First-principles data

DFT-PBEsol run on AlBAs2 [I212121] finished: volume = 17.9 Å³/atom
WC run on Zr8C3N5 [C2/m], ordered, space group C2/m, 46% unlike pairs (remark: doubtful: it includes the strain energy of another functional's geometry) finished: energy relative to the Cm order = -5.287 meV/atom
DFT-PBEsol run on InCuAgNi3 [P-6m2] finished: energy of formation = 0.14 eV/atom
DFT-PBE run on WMoNb2S8, 2D form finished: density of states within about 0.2 eV of the Fermi level = 0.467 states/eV per atom
PBE0@PBE run on willemite-II trisilicon tetranitride [I-43d], biaxially strained by -2.4% in the (111) plane finished: calculated smallest direct gap = 6.348 eV; vs expt.: unstrained Si3N4 (cubic spinel, Fd-3m): band gap 4.8 eV (powder, soft X-ray absorption and emission spectroscopy)
DFT-PBEsol run on CoClI, 2D form (remark: doubtful) finished: work function = 5.79 eV
DFT-r2SCAN run on GaAlCs2S4 [C2], biaxially strained by +2.4% in the (001) plane finished: longest distance from Al to its first shell of neighbours = 2.261 Å, strain normal to the (001) plane = -0.854 %
r²SCAN+D3(BJ) run on wurtzite gallium monoarsenide finished: volume = 22.6 Å³/atom; vs expt.: GaAs (F-43m): volume 22.59 Å³/atom (diffraction)
DFT-PBE run on V4C3N [Pm-3m] (remark: doubtful: it includes the strain energy of another functional's geometry) finished: energy of formation = -0.61 eV/atom
WC run on ordered Ga0.375Al0.625N [P3m1], ordered, space group P3m1, 12% unlike pairs (remark: doubtful: it includes the strain energy of another functional's geometry) finished: energy of formation = -1.10 eV/atom
rev-vdW-DF2 run on CdPb2As2 [Cmc21], +3% shear, axes [100] and [001] (remark: doubtful) finished: hole mass (harmonic mean over directions) = 0.200 m_e
DFT-PBEsol run on PtHfSi [Pnma], ε = +3% along [001], all other strain components zero finished: calculated band gap = 0.00 eV